1. GaPO4 in I-4: PW91 calculated E_g^dir 5.150 eV; vs measured: GaPO4 (P3121): band gap = 7.1 eV
2. CaPdBr6 in R-3, Ag_Pd defect, on 1 of 4 sublattice sites: MACE-MPA-0 (machine-learned potential) substitutional energy 1.11 eV
3. ordered ZnS0.5Se0.5 in P3m1, V_Zn^{0} defect (next to 1 S and 3 Se), 36 atoms per supercell, pure elements as reference: DFT-PBEsol E_form 3.20 eV
4. HfNCl in Pmmn, sheet, 2 layers: optB88-vdW cleavage energy E_cl 0.33 J m⁻²